Crystal	Symmetry	System	Functional	Remark	E_form [eV per atom]	lab value
PbPtF6	R-3m, no. 166	-	SevenNet-0 (machine-learned potential)	-	-1.73	-
MnSeO4 (manganese(II) selenate)	Pnma, no. 62	-	rev-vdW-DF2	not the ground state	-1.01	-
ZrTaNbN3	C2/c, no. 15	-	LDA	-	-1.87	-
CaZnCl4	P2/m	-	rVV10	-	-1.92	-
SnZr2O6	C2, no. 5	-	r²SCAN	doubtful: it includes the strain energy of another functional's geometry	-2.76	-
Mg2ZnO3	P63/mmc, no. 194	-	SevenNet-l3i5 (machine-learned potential)	-	-2.23	-
RuNiSi4	R-3m, no. 166	-	vdW-DF-cx	doubtful: it includes the strain energy of another functional's geometry	-0.35	-
α-dicobalt silicide	-	-	PET-OMat-S (machine-learned potential)	-	-0.46	formation enthalpy = -123 kJ/mol (give or take 0.021, at 298 K, by Knudsen effusion mass spectrometry)
YSc2N3	C2/m, no. 12	C2/m atomic arrangement with 50% mixed pairs	PET-OMAD-S+D3(BJ) (machine-learned potential)	-	-2.10	-
rhombohedral LaGaO3	R-3c	-	GGA-PBE	-	-2.61	-
Cs3PBr6	Fm-3m, no. 225	-	GGA-PBE	-	-1.27	-
ordered Cs0.5Li0.5NbO3	R3m, no. 160	-	MACE-MPA-0 (machine-learned potential)	-	-2.45	-
Ga3Al2Sb5	Imm2	-	PBE+D3	doubtful: it includes the strain energy of another functional's geometry	-0.16	-
LiAg2H6	P321	-	SevenNet-0 (machine-learned potential)	doubtful: it relaxed to a cell whose proportions differ from the given one's by over 8%	0.15	-
SrMgTi2O6	I4mm, no. 107	-	r²SCAN	-	-3.25	-
ScTi6Ta	P-6m2, no. 187	-	GGA-PBEsol	-	0.06	-
HfSi3O8	C2, no. 5	-	GGA-PBE	-	-2.93	-
GeSb2SeTe3	R3m, no. 160	-	PET-MAD-S 1.6 (machine-learned potential)	doubtful: it includes the strain energy of another functional's geometry	0.04	-
Ti2Hf2VN5	I4mm, no. 107	-	LAK	doubtful: it includes the strain energy of another functional's geometry	-1.68	-
ordered Mg0.5Cd0.5SnO2	Amm2, no. 38	-	GGA-PBE	-	-1.40	-
Al3B5N8	Imm2, no. 44	-	vdW-DF-C09	doubtful: it includes the strain energy of another functional's geometry	-1.06	-
Nb3TiO8	P-43m, no. 215	-	MACE-MPA-0 (machine-learned potential)	-	-2.62	-
K3Mo2OBr10	I4/mmm, no. 139	-	GGA-PBEsol	-	-1.27	-
PbBi2HfO6	R3	-	PW91	doubtful: it includes the strain energy of another functional's geometry	-1.80	-